With PBEsol+SOC, we obtain for a (010)-oriented surface of C2 Ni1 Pu1 (space group Amm2) (9.0 Å thin film) a magnetic moment per atom of 1.21 μ_B/atom.
Calculations on Co3 Ni1 (space group P63/mmc) with HISS (remark: doubtful: the cells may be in different spin or electronic states, so their differences needn't come from the stated change) yield a magnetic moment per atom of 1.54 μ_B/atom.
With DFT (PBEsol), we obtain for Ni1 Pt1 (space group I41/amd) a magnetic moment per atom of 0.51 μ_B/atom. When Ni0.5Pt0.5 (alloy, Fm-3m) is measured, the saturation moment per atom is 0.22 μB (average moment per atom).
With MS0, we obtain for the (100) surface of UOSe (space group P4/nmm) (5.7 Å film) a magnetic moment per atom of 0.67 μ_B/atom.